TiNbRh<sub>6</sub>Pb<sub>4</sub> (space group Cmmm)
functional: HSE06
formation energy: -0.33 eV per atom

Ti<sub>3</sub>NbMn<sub>4</sub> (space group Fmmm)
functional: PET-OMat-S (machine-learned potential)
formation energy: -0.27 eV per atom

ordered SnSe<sub>0.5</sub>Te<sub>0.5</sub> (space group Pmn2<sub>1</sub>)
functional: evGW@r2SCAN
theoretical E<sub>g</sub>: 0.74 eV

CeNi (space group Cmcm)
functional: MGGAC
density of states N(E) averaged over approximately E<sub>F</sub> ± 0.2 eV: 2.010 states/eV per atom
average band velocity magnitude at E<sub>F</sub>: 1.716 10⁵ m/s

BiScOS<sub>2</sub> (space group P4/nmm)
functional: vdW-DF-cx
lowest q = 0 optical phonon frequency ν<sub>opt</sub> (minus sign if imaginary): 23.75 cm-1

Cd2Ge2PSb3 (space group C2)
functional: WC
theoretical E<sub>g</sub>: 0.00 eV

ZrCo<sub>2</sub>Ge<sub>3</sub> (space group I4/mmm), biaxially strained by -2% in the (001) plane
functional: PET-OMat-S (machine-learned potential)
strain-induced change in total energy: 7.952 meV per atom
direction-averaged in-plane stress σ<sub>ip</sub> (positive for tension): -4.284 GPa

MgLa<sub>2</sub>CrO<sub>6</sub> (space group R-3)
functional: LDA+U
highest spin moment of any atom: 2.259 μ_B

La<sub>2</sub>OsRhSi<sub>4</sub> (space group Amm2), -1% strain applied along the [100] axis
functional: PET-OMAD-S (machine-learned potential)
mean atomic volume: 18.4 Å^3/atom

Na<sub>3</sub>WO<sub>4</sub> (space group I-42m)
functional: PBEsol
mean atomic volume: 15.5 Å^3/atom

MnBiAsO<sub>5</sub> (space group P-1)
functional: r2SCAN
magnetic moment per atom: 0.00 Bohr magnetons per atom

AlB2-type CrB<sub>2</sub>
functional: PBEsol+DMFT
largest local d moment surviving at long times in the paramagnet: 1.044 μ_B
largest instantaneous d-shell magnetic moment: 2.142 μ_B
quasiparticle mass renormalization: 2.538

SrPd<sub>2</sub>SnP (space group I4mm)
functional: vdW-DF3-opt1
theoretical E<sub>g</sub>: 0.00 eV

NiPd3 (space group P4/nmm)
functional: EAM (force field)
mean atomic volume: 13.9 Å^3/atom

ZnGeN<sub>2</sub> (space group R-3m)
functional: r2SCAN
remark: doubtful: two programs disagree under PBEsol
real refractive index (589 nm): 4.875
extinction coefficient κ (λ = 193 nm): 1.627
experiment: ZnGeN2 (alloy, P63mc): refractive index = 2.35 (film, at 632.8 nm, rutile prism coupling)

ZnIn<sub>2</sub>SnSb<sub>4</sub> (space group Amm2)
functional: PET-OMAD-S+D3(BJ) (machine-learned potential)
mean atomic volume: 31.4 Å^3/atom

CaMgTi<sub>4</sub>O<sub>10</sub> (space group Amm2), +1% [001] uniaxial strain, lateral dimensions fixed
functional: PBEsol
theoretical E<sub>g</sub>: 2.73 eV

LuCoGaO<sub>4</sub> (space group Cm), pressurized to 12 GPa
functional: r2SCAN
theoretical E<sub>g</sub>: 1.31 eV

Sr<sub>2</sub>Ca<sub>2</sub>Sb<sub>2</sub>S (space group I4/mmm)
functional: MACE-MPA-0 (machine-learned potential)
mean atomic volume: 33.4 Å^3/atom

KBrF6 (space group R-3m)
functional: LDA
mean atomic volume: 13.6 Å^3/atom

TiNi4Cd3 (space group I4/mmm)
functional: BEEF-vdW
mean atomic volume: 15.1 Å^3/atom

SnFe<sub>3</sub> (space group Pm-3m)
functional: PBEsol
mean atomic volume: 13.1 Å^3/atom
experiment: SnFe3 (P63/mmc): volume = 13.98 Å³/atom (diffraction)

PdPbF<sub>6</sub> (space group R-3m)
functional: N12
mean atomic volume: 13.3 Å^3/atom

ordered IrRh<sub>2</sub>Al<sub>1.5</sub>Ga<sub>1.5</sub> (space group Pmmm), +2.4% [100] uniaxial strain, lateral dimensions fixed
functional: r2SCAN
average nearest-neighbor distance: 2.609 angstrom
shortest Al–neighbor distance in the first coordination shell: 2.606 angstrom
longest Al bond length in the first coordination shell: 2.621 angstrom

Co2Rh5Pt (space group I4/mmm)
functional: LDA
theoretical E<sub>g</sub>: 0.00 eV

CClN (space group R3m)
functional: r2SCAN+D3(BJ)
conduction-band effective mass: 1.04 m₀

Fe<sub>3</sub>Cu (space group Pm-3m)
functional: BEEF-vdW
remark: doubtful
formation energy: 0.13 eV per atom

CsSnH (space group P2<sub>1</sub>/m)
functional: BEEF-vdW
formation energy: -0.22 eV per atom

NdIrSb (space group I4<sub>1</sub>md), pressurized to 3 GPa
functional: PBEsol
mean atomic volume: 22.8 Å^3/atom

B19 MoRh (space group Pmma), -2.4% uniaxial strain along [100]
functional: r2SCAN
unit cell dimension a: 4.302 angstrom
length of lattice vector b: 2.754 angstrom
c-axis lattice parameter: 4.857 angstrom
mass per unit volume: 11.48 g/cm^3
average nearest-neighbor distance: 2.664 angstrom
shortest Mo–neighbor distance in the first coordination shell: 2.664 angstrom

TiSe (space group P-6m2)
functional: LDA
density of states N(E) averaged over approximately E<sub>F</sub> ± 0.2 eV: 0.206 states/eV per atom
average band velocity magnitude at E<sub>F</sub>: 2.316 10⁵ m/s

CaO<sub>6</sub>Cl<sub>2</sub> (space group C2/c)
functional: r2SCAN
average distance from the Cl site to its 3 nearest neighbors: 1.498 angstrom